When beta-MoSi2 [P6222] (+2.4% biaxial strain in the (10-10) plane, other dimensions held) is calculated with BEEF-vdW (remark: without LO-TO splitting), the highest-frequency Γ mode without LO–TO splitting is 377 cm-1. In experiments on unstrained MoSi2 (I4/mmm), the highest zone-centre phonon is 440 cm⁻¹ (Raman scattering). We ran PET-MAD-S 1.6 (machine-learned potential) on rhombohedral Ti₃Mo₃RhCu [R3, No. 146] and found that its ΔHf is -0.16 eV atom⁻¹. We ran DSH on tetragonal sodium tetrachloroindate [I4̄, No. 82] and found that its calculated band gap Eg is 7.74 eV. We ran r²SCAN+D3(BJ) on rhombohedral LuAuSTe [R3̄m, No. 166] (remark: without LO-TO splitting) and found that its highest-frequency Γ mode without LO–TO splitting is 300 cm-1.